First-principles data

compound; space group; system; observed; theory; remark; result
Ca2AuPd intermetallic; P4/mmm, tetragonal; -; -; HISS+SOC; -; "average DOS within approximately ±0.2 eV of the Fermi level 0.322 states/eV per atom; average band velocity magnitude at EF 7.990 10⁵ m/s"
ordered In0.75Al0.25P0.5Sb0.5; Pmm2, orthorhombic; -; -; r2SCAN+SOC; doubtful: it includes the strain energy of another functional's geometry; ΔEf -0.30 eV per atom
magnesite (MgCO3); R-3c; at 15 GPa; MgCO3 (R-3c) at ambient pressure: volume 9.31 Å³/atom (297 K, diffraction); PET-OMAD-S (machine-learned potential); -; atomic volume 8.4 A^3/atom
ordered Sc0.5Al0.5N; I41/amd, tetragonal; -4.5% biaxial strain in the (110) plane; -; r2SCAN+rVV10; -; "strain energy 79.99 meV/atom; ⟨σ∥⟩ (tension positive) -30.21 GPa"